cubic K3Bi [Fm-3m] (+2% uniaxial strain along [110]) was studied in DFT (LDA), where its calculated direct band gap equals 0.421 eV.

LaAl₂Pb₂ [#164] was studied in WC (remark: doubtful), where its electronic DOS in a window of about ±0.2 eV centered on the Fermi energy equals 0.503 states/eV per atom.

Within DFT (PBE), TiWRuNi [P4mm] is found to have an electronic DOS in a window of about ±0.2 eV centered on the Fermi energy of 0.940 states/eV per atom, a mean magnitude of the group velocity on the Fermi surface of 2.733 10⁵ m/s, a free-carrier plasma energy averaged over all directions of 4.272 eV, an in-plane Drude plasma frequency of 4.569 eV, an ωp ∥ c of 3.607 eV and a direction-averaged resistivity scaling figure of merit (ρ0λ) of 9.608 10⁻¹⁶ Ω m².

Within DFT (PBEsol), GaAl₄P₂Sb₃ [#160] ((10-10)-plane biaxial strain: -0.75%) is found to have a lattice constant c of 50.63 angstrom, a density of 3.992 g cm⁻³, a mean distance to the closest neighbouring atom of 2.487 angstrom, a min. P–1NN distance of 2.364 angstrom, a first-shell P bond distance (max.) of 2.490 angstrom and an out-of-plane strain ε⊥ for the (10-10) orientation of 0.521 %.

Within DFT (r2SCAN), MgZnPI [#156] is found to have a V/N of 28.6 Å3/atom.

Within LAK, In4Ga2P3Sb3 [Cm] (+1.6% biaxial strain in the (001) plane) is found to have a V/N of 30.1 Å3/atom.

ordered AlAs₀.₅P₀.₅ [#115] (-0.5% strain applied along the [110] axis) was studied in MACE-MPA-0 (machine-learned potential), where its V/N equals 21.9 Å3/atom.

Within DFT (PBEsol), HfGeO₄ [#65] is found to have an effective mass of electrons of 0.34 m_0.

Sn3SiTe8 [P-3m1] was studied in revPBE+D3(BJ), where its electronic DOS in a window of about ±0.4 eV centered on the Fermi energy equals 0.528 states/eV per atom.

Li₂SbAsO₆ [#148] (ordered, space group R-3, 0% unlike pairs) was studied in optB88-vdW, where its calculated energy band gap equals 3.11 eV.

PbIn2ZrO6 [R32] was studied in HSE06@PBE, where its calculated direct band gap equals 3.430 eV.

Within DFT (PBE), Cu₂AuAg [#25] ((001)-plane biaxial strain: -1%) is found to have a V/N of 15.1 Å3/atom.

Cs₂Pb₂Cl₅Br [#65] (sheared by +4.5% between the [010] and [100] axes) was studied in DFT (PBE), where its calculated energy band gap equals 1.75 eV.

O3-NaCoO₂ was studied in GW (G₀W₀@PBEsol), where its calculated energy band gap equals 1.72 eV.

Li₂CoGeO₄ [#10] was studied in DFT (r2SCAN), where its highest spin magnetic moment among all atomic sites equals 2.633 μB.

Within DFT (PBEsol), YScFe₄ [#216] ((001)-plane biaxial strain: -1.5%) is found to have a V/N of 14.0 Å3/atom.

Within PET-OMat-S (machine-learned potential), AlB2-type ZrB₂ is found to have a bulk elastic modulus of 226 GPa. Measurements on ZrB2 (P6/mmm) find a bulk modulus of 218 GPa.

SrCaTa₂O₆ [#123] was studied in DFT (PBE), where its C33 equals 380.6 GPa, its C44 equals 36.47 GPa, its polycrystalline Poisson's ratio ν (Hill average) equals 0.337, its speed of sound (longitudinal, polycrystalline) equals 6.116 km/s, its speed of sound (shear waves, polycrystal) equals 3.032 km/s and its elastic-constant Debye temperature TD equals 428.7 K.

IrPd3Si4 [Pm] was studied in SevenNet-l3i5 (machine-learned potential), where its shear modulus (VRH average) equals 37.65 GPa and its Young's modulus E in the Hill approximation equals 104.6 GPa.

Within DFT (PBE), Hf₃VN₄ [#44] (remark: doubtful: it includes the strain energy of another functional's geometry) is found to have a heat of formation of -1.63 eV per atom.

pre-perovskite PbTiO₃ ((001)-plane biaxial strain: +3.6%) was studied in DFT (r2SCAN), where its cell length a equals 12.92 angstrom, its lattice constant c equals 3.725 angstrom, its density equals 6.476 g cm⁻³, its mean distance to the closest neighbouring atom equals 1.921 angstrom, its min. Ti–1NN distance equals 1.786 angstrom and its first-shell Ti bond distance (max.) equals 1.937 angstrom. In experiments on unstrained PbTiO3 (I4/m), a = 12.385, c = 3.82 Å (293 K, synchrotron powder diffraction). In experiments on unstrained PbTiO3 (P4mm), the density is 7.9 g/cm³ (single crystal).

CsAuAgCl3 [Ama2] was studied in hybrid DFT (HSE06), where its calculated direct band gap equals 3.337 eV.

trigonal Te [#154] (+0.8% strain applied along the [1-100] axis) was studied in SevenNet-l3i5 (machine-learned potential), where its frequency of the lowest Γ-point optical mode (negative values denote imaginary frequencies) equals 55.88 1/cm.

PbSi₅Ge₄C₂ [#8] ((001)-plane biaxial strain: +1.5%) was studied in DFT (PBEsol), where its electronic DOS in a window of about ±0.4 eV centered on the Fermi energy equals 0.136 states/eV per atom, its total energy per atom referenced to zero strain equals 4.838 meV per atom and its average in-plane stress (tensile positive) equals 2.780 GPa.